DFT results

| Formula | Symmetry | System | Method | Remark | Result | measured |
|---|---|---|---|---|---|---|
| C30H10F6N2O4S2 | P2_1/c | 4 GPa | HSE06+D3(BJ) | doubtful: the cell isn't fully relaxed | V/N 9.4 Å^3/atom | C30H10F6N2O4S2 (P21/c) at ambient pressure: volume = 11.15 Å³/atom (296 K, diffraction) |
| ordered Mg3Sn0.5Si0.5O | P4/mmm | - | PBEsol | - | heat of formation -1.09 eV/atom | - |
| BaSrCaFeO6 | P4_2/mmc | - | HSE06 | doubtful: it includes the strain energy of another functional's geometry | heat of formation -2.04 eV/atom | - |
| C5H13Cl3N2Mg | P21 | - | LAK | - | theoretical min. direct gap 6.163 eV | - |
| IrSn4 | Ccce | +2% uniaxial strain parallel to [001] | OFR2 | doubtful | density of electronic states g(E) within roughly 0.2 eV on either side of the Fermi level 0.422 states/eV per atom | - |
| Pb3Zn5S6Te2 | P3m1 | lattice fixed to that of Cd3Zn5S6Te2 | HSE06 | - | theoretical E_gap 1.24 eV | - |
| In4Ga3As6Sb | R3m | - | r2SCAN | - | lattice parameter along the a axis 4.237 Å; c-axis lattice parameter 72.76 Å; mass per unit volume 5.460 g/cm3; average nearest-neighbor distance ⟨d_NN⟩ 2.556 Å | - |
| Ge2Bi2Se5 | - | isolated sheet | PBEsol | - | CBM effective mass 0.11 m_0 | - |